Calculated properties

formula  space group  system  functional  remark  result  experimental value
orthorhombic Cd₂BiPSe₆  Cmc2₁, #36  -  DFT (r2SCAN)  -  computed minimum direct energy gap 1.111 eV  -
monoclinic C₅FeO₅  C2/c, #15  pressurized to 1.5 GPa  HSE06+D3  -  computed minimum direct energy gap 4.843 eV  -
rhombohedral GaAl₃P₃Bi  R3m, #160  -  DFT-LDA  -  computed minimum direct energy gap 0.191 eV  -
triclinic C₄H₆Cl₁₀Ge₄  P1̄, #2  under uniaxial strain of +1% in the [010] direction  MS0  -  computed minimum direct energy gap 4.669 eV  -
YTeF  P63/mmc  -  r²SCANh  -  computed minimum direct energy gap 1.889 eV  -
monoclinic K₂Cu₃Br₅  C2/m, #12  -  hybrid DFT (HSE06)  -  computed minimum direct energy gap 3.113 eV  -
triclinic C₁₉Cr₂Fe₃O₁₉Sb₂  P1̄, #2  under uniaxial strain of -3% in the [010] direction  hybrid DFT (HSE06)  -  computed minimum direct energy gap 2.816 eV  -
triclinic Ge₂Te₃  P1, #1  fixed Sn₂Te₃ cell  DFT (PBEsol)  doubtful: the gap is so narrow that the bands may be crossed or inverted  computed minimum direct energy gap 0.327 eV  -
triclinic C₂₀H₁₄N₂O₈  P1̄, #2  pressurized to 4 GPa  r²SCAN+D4  -  computed minimum direct energy gap 1.520 eV  -
Zn7Se5Te2  R3m  -  GW (G0W0@r²SCAN)  -  computed minimum direct energy gap 1.778 eV  -
orthorhombic BaPbAl₄Se₄Te₄  C222, #21  -  DFT (r2SCAN)  -  computed minimum direct energy gap 2.407 eV  -
cubic xenon  Im3̄m, #229  pressurized to 1 GPa  HISS  -  computed minimum direct energy gap 7.900 eV; median optical excitation energy 11.46 eV  Xe (solid, Fm-3m) at ambient pressure: band gap = 9.3 eV (55 K)
monoclinic silicon dioxide  P2₁, #4  under +1.5% shear between [100] and [010]  WC  -  computed minimum direct energy gap 5.791 eV  unstrained SiO2 (P42/mnm): optical gap = 8.75 eV (single crystal, 290 K, optical absorption threshold)
monoclinic La₂TaNbO₈  C2, #5  -  DFT-LDA  -  computed minimum direct energy gap 3.972 eV  -
triclinic C₁₄H₁₂F₁₂I₂N₂  P1̄, #2  pressurized to 2 GPa  r²SCAN+D3(BJ)  -  computed minimum direct energy gap 4.165 eV  -
CuSc2AlO5  P3m1  -  LDA+U  -  computed minimum direct energy gap 0.683 eV  -
CaC2  P-1  -  GW (G0W0@PBE)  -  computed minimum direct energy gap 4.328 eV  -
monoclinic C₂H₁₂F₆N₆Ti  C2/m, #12  under biaxial strain of +2.4% in the (001) plane  HSE06+D3  -  computed minimum direct energy gap 4.712 eV; ΔE vs. the undeformed cell 2.008 meV/atom; mean in-plane normal stress in the tension-positive convention 1.522 GPa  -
cubic Cs₂InBiBr₆  Fm3̄m, #225  -  optB88-vdW  -  computed minimum direct energy gap 0.949 eV  -
Hg2Al3GaTe8  C2  -  PBEsol0  -  computed minimum direct energy gap 2.456 eV  -
triclinic C₁₆H₄F₆P₂Se₂  P1̄, #2  pressurized to 6 GPa  HSE12  -  computed minimum direct energy gap 1.946 eV; directional harmonic mean hole mass ⟨1/m_h*⟩⁻¹ 1.245 m0  -
tetragonal Cs₂Ca₂AsSb  P4mm, #99  fixed Cs₂Sr₂AsSb cell  M06-2X  -  computed minimum direct energy gap 3.526 eV  -
monoclinic AgInOS  P2₁/c, #14  fixed AgGaOS cell  GW (G0W0@r²SCAN)  -  computed minimum direct energy gap 1.476 eV; median optical excitation energy 5.866 eV  -
3C-SiC  F-43m  +2% biaxial strain in the (111) plane  AM05  -  computed minimum direct energy gap 4.260 eV  unstrained SiC (3C, F-43m): smallest direct gap = 6.0 eV (298 K)